Calculated properties

We ran optPBE-vdW on the Hf_Ca defect in orthorhombic Ca2In8Sn (space group Cmmm, #65) (1/6 substitution) and found that its density of states within about 0.4 eV of the Fermi level is 0.510 states/eV per atom. When the Ge_O defect (site 2 of 2) in tetragonal Cu4O3 (space group I41/amd, #141) (x_Ge = 16.7%) is calculated with HSE12, the density of states within about 0.4 eV of the Fermi level is 0.024 states/eV per atom, the spin polarisation near the Fermi level is -29.70 %, the net spin moment of the cell is 2 μB and the largest spin moment on one atom is 0.758 μB. We ran DFT (PBEsol) on the S_Se defect (next to 2 Sn and 1 V) in a sheet of VSnSe4 (x_S = 6.25%) and found that its density of states within about 0.4 eV of the Fermi level is 0.447 states/eV per atom, its spin polarisation near the Fermi level is 2.09 %, its net spin moment of the cell is 1.499 μB and its largest spin moment on one atom is 0.441 μB. We ran DFT (PBEsol) on a neutral Ta vacancy in TaIrSi (space group Pnma) (24-atom cell) and found that its density of states within about 0.4 eV of the Fermi level is 0.468 states/eV per atom. When the Ni_Fe defect in hexagonal Fe2B3 (space group P63/mmc, #194) (x_Ni = 6.25%) is calculated with hybrid DFT (HSE06), the density of states within about 0.4 eV of the Fermi level is 0.188 states/eV per atom. We ran DFT (LDA) on tetragonal Ti5InBi2 (space group I4/mcm, #140) and found that its density of states within about 0.4 eV of the Fermi level is 1.081 states/eV per atom. We ran DFT (PBEsol) on the neutral V_Ta defect (next to 8 Ta) in tetragonal ordered Ta0.75Nb0.25 (space group P4/mmm, #123) (simulation box of 32 atoms) and found that its density of states within about 0.4 eV of the Fermi level is 1.248 states/eV per atom. When rhombohedral TiNb2Ru4Al (space group R-3m, #166) is calculated with rVV10, the density of states within about 0.4 eV of the Fermi level is 0.583 states/eV per atom. When trigonal HfOsAs (space group P31m, #157) is calculated with DFT (r2SCAN), the density of states within about 0.4 eV of the Fermi level is 0.427 states/eV per atom. When VZn3Ga3 (space group R-3m) is calculated with OFR2, the density of states within about 0.4 eV of the Fermi level is 0.289 states/eV per atom. We ran DFT (PBEsol) on As substituting for Al in MnAl (space group Pm-3m) (1 in 16) and found that its density of states within about 0.4 eV of the Fermi level is 0.969 states/eV per atom, its spin polarisation near the Fermi level is -76.46 % and its largest spin moment on one atom is 1.706 μB. When monoclinic ordered Zr0.5Ti0.5Se2 (space group P2/m, #10) is calculated with rVV10+SOC, the density of states within about 0.4 eV of the Fermi level is 0.326 states/eV per atom. When the neutral O_i defect in monoclinic ordered Hf0.2Zr0.8C (space group C2/m, #12) (simulation box of 30 atoms) is calculated with DFT (r2SCAN), the density of states within about 0.4 eV of the Fermi level is 0.150 states/eV per atom. We ran WC on the neutral Hf_P defect in trigonal HfPd2P2 (space group P-3m1, #164) (simulation box of 30 atoms) and found that its density of states within about 0.4 eV of the Fermi level is 0.471 states/eV per atom. We ran optB88-vdW on monoclinic Hf4O (space group C2/c, #15) and found that its density of states within about 0.4 eV of the Fermi level is 0.609 states/eV per atom. When rocksalt USb is calculated with DFT (r2SCAN), the density of states within about 0.4 eV of the Fermi level is 1.108 states/eV per atom, the spin polarisation near the Fermi level is 84.72 % and the largest spin moment on one atom is 2.691 μB. When it is measured, the ordered moment is 2.8 μB (for U).